Computed values

When bismuth-I is calculated with CHGNet 0.3.0 (machine-learned potential) (remark: doubtful: it relaxed to a cell whose proportions differ from the given one's by over 8%), the V/N is 35.3 Å^3/atom. Experimentally, it has a volume of 34.99 Å³/atom (4 K, diffraction).
We ran PET-OMat-S (machine-learned potential) on Ti$_3$Nb$_2$VN$_6$ in Amm2 and found that its lowest optical phonon frequency at Γ (imaginary shown as negative) is 150.5 cm-1.
We ran PBEsol on Pb$_2$Ge$_5$Si$_5$ in P3m1 (+1.6% equibiaxial strain in (0001), other strain components zero) and found that its density of electronic states g(E) within roughly 0.4 eV on either side of the Fermi level is 0.117 states/eV per atom, its E$_{strained}$ − E$_{unstrained}$ is 5.640 meV/atom and its average in-plane stress (σ$_{xx}$ + σ$_{yy}$)/2 (tensile > 0) is 2.296 GPa.
When B$_2$AsSb in R3m (same cell size and shape as B$_2$PSb) is calculated with r²SCAN, the harmonic mean of the directional hole effective masses is 0.218 m₀.
When CoNiB in Ima2 is calculated with PBEsol, the density of electronic states g(E) within roughly 0.2 eV on either side of the Fermi level is 1.001 states/eV per atom, the spin polarisation of the electronic states near the Fermi level is -24.37 % and the largest local spin magnetic moment μ$_{spin}$ is 0.249 μ_B.
When epsilon-iron monosilicide (at a pressure of 16 GPa) is calculated with PBE, the lowest optical phonon frequency at Γ (imaginary shown as negative) is 223.5 cm-1.
We ran PW91 on magnesium tin nitride (MgSnN$_2$) in P3m1 (remark: without LO-TO splitting) and found that its top zone-centre optical mode is 628 cm-1.
We ran PBEsol on Ge$_5$SiN$_8$ in R-3m and found that its V/N is 9.7 Å^3/atom.
We ran PBEsol on Al$_4$P$_2$AsSb in Pmm2 (-3% isotropic strain within the (010) plane) and found that its V/N is 22.2 Å^3/atom.
When LaZnSb2 in P4/nmm is calculated with LDA, the lowest optical phonon frequency at Γ (imaginary shown as negative) is 56.19 cm-1.
When Be2SnSiN4 in Aem2 is calculated with LDA (remark: doubtful), the electron effective mass m* is 0.47 m₀.
We ran r²SCAN on Nb$_4$CrN$_5$ in C2/m (remark: doubtful: it includes the strain energy of another functional's geometry) and found that its formation energy per atom is -1.04 eV/atom.
We ran SevenNet-0 (machine-learned potential) on WMoC$_2$ in Pmm2 and found that its V/N is 10.5 Å^3/atom.
When LaHf$_2$TaO$_8$ in I-4 (same cell size and shape as LuHf$_2$TaO$_8$) is calculated with PBEsol, the harmonic mean of the directional hole effective masses is 2.201 m₀.
We ran LDA on Cd$_4$MnS$_5$ in R3m (-1% isotropic strain within the (0001) plane) and found that its a is 3.997 Å, its cell parameter along the c axis is 49.72 Å, its density ρ is 4.814 g cm⁻³, its nearest-neighbor distance averaged over all atoms is 2.442 Å, its shortest center-to-vertex distance in the S coordination polyhedron is 2.326 Å and its maximum first-shell S–neighbour separation r$_{max}$ is 2.494 Å.
We ran PBEsol on rocksalt yttrium nitride and found that its V/N is 14.3 Å^3/atom. As measured, YN (Fm-3m) has a volume of 14.50 Å³/atom (diffraction).